Simulation summary

Task: estimate the HSE result for scheelite-type LuVO4 (I41/a).
Answer: computed electronic band gap 4.08 eV
In experiments on LuVO4 (I41/amd), the band gap is 3.8 eV (single crystal).

Q: What does HSEsol give for Mo2Se6Ti (P-3m1) (lattice fixed to that of Hf2TiSe6)?
A: The computed electronic band gap is 0.00 eV.

Task: estimate the LDA result for Al2LaO6Y (I-42m).
Answer: computed electronic band gap 3.50 eV

Task: estimate the GW (G0W0 from PBE) result for HfO4Si (Cmmm) (under biaxial strain of +2.4% in the (100) plane, other dimensions fixed).
Answer: computed electronic band gap 3.60 eV
In experiments on unstrained HfO4Si (amorphous), the band gap is 6.0 eV.

Task: estimate the GFN1-xTB (tight binding) result for MoS3SeW (P3m1) (-3% [1-100] uniaxial strain).
Answer: computed electronic band gap 0.75 eV

Q: What does PBE0@PBE give for Li2NbO6Sb (R3)?
A: The computed electronic band gap is 5.18 eV.

Task: estimate the GGA-PBEsol result for Ag7LiO4 (C2/m) (under biaxial strain of +3% in the (100) plane, other dimensions fixed).
Answer: computed electronic band gap 0.37 eV

Q: What does rVV10 give for PbPt3S4Se4 (P2/m)?
A: The computed electronic band gap is 0.00 eV.

Task: estimate the LDA result for TiMoAl4 (P2/c).
Answer: computed electronic band gap 0.00 eV

Task: estimate the MS2 result for AsCu4Sb (P4mm).
Answer: computed electronic band gap 0.00 eV

Task: estimate the LDA (VWN) result for LaYO3 (P3m1) (-1.5% biaxial strain in the (10-10) plane, other dimensions held).
Answer: computed electronic band gap 4.00 eV

Q: What does BLYP give for Cd2SeTe (P3m1) (remark: doubtful: the gap is so narrow that the bands may be crossed or inverted)?
A: The computed electronic band gap is 0.03 eV.

Q: What does LDA give for a free-standing 2D crystal of CdCl6Ge?
A: The computed electronic band gap is 2.39 eV.

Q: What does vdW-DF-cx give for GeSn2Te3 (P-3m1)?
A: The computed electronic band gap is 0.19 eV.

Q: What does GGA-PBEsol give for FeB-type NiY (Pnma) (biaxial ε_∥ = -0.8%, (001) plane)?
A: The computed electronic band gap is 0.00 eV.

Task: estimate the PBE+D3(BJ) result for NaH4N3C3O4 (P-1) (+2% uniaxial strain along [001], other dimensions held).
Answer: computed electronic band gap 4.63 eV
In experiments on unstrained NaH4N3C3O4 (P-1), the optical gap is 5.06 eV (powder, UV/Vis absorption edge).